Computed values

- SnWO4 (I41md): r2SCAN average volume per atom 12.0 Å3/atom [observed: SnWO4 (Pnna): volume 13.65 Å³/atom (diffraction)]
- orthorhombic Sb2Se3 (Pnma), neutral Sb vacancy (6-fold site), 40-atom cell, Sb-rich: PBE+D3(BJ) E_form 2.73 eV
- K2HgO2 (I4/mmm, no. 139), (1 0 0) surface, 7.8-Å-thick slab: revPBE+D3(BJ) (remark: doubtful: it includes the strain energy of another functional's geometry) surface energy per unit area 0.65 J/m²
- LiBiI4 (Imma, no. 74): revPBE (remark: doubtful: it includes the strain energy of another functional's geometry) ΔH_f -0.74 eV/atom
- BaNa2S2 (P-3m1), neutral Na vacancy, 30-atom cell: PBEsol (remark: doubtful) cell spin magnetic moment 0.301 μB, highest spin magnetic moment among all atomic sites 0.021 μB
- Ni3Ti-type HfPd3, (0001) surface, 7.0-Å-thick slab: r2SCAN electronic density of states near the Fermi level (within about 0.2 eV) 0.357 states/eV per atom
- 2H-LiNbS2 (P63/mmc), (11-20) surface, 6.7 Å film: PBE average nearest-neighbor distance 2.428 Å, film thickness (nucleus to nucleus) 5.307 Å, shortest interatomic distance 2.380 Å
- In4AlN2Sb3 (R3m, no. 160), (11-20) surface, 6.2-Å-thick slab: r2SCAN+D3(BJ)-ATM electron affinity χ 4.61 eV